First-principles data

| Compound | Symmetry | Method | Result | measured |
|---|---|---|---|---|
| TlCoCrF6 | #8 | HSE06 | calculated Eg^dir 3.85 eV; calculated Eg (with SOC) 3.82 eV | - |
| CaMnO3 | #148 | HSE06 | calculated Eg^dir 3.97 eV | CaMnO3 (Pnma): optical gap 1.55 eV (at room temperature, from the onset of optical conductivity) |
| Al4C2SeS | I-4 | HSE06 | calculated Eg^dir 2.28 eV; calculated Eg (with SOC) 2.25 eV | - |
| Ra3MnTa2O9 | #164 | HSE06 | calculated Eg^dir 4.06 eV; calculated Eg (with SOC) 3.90 eV | - |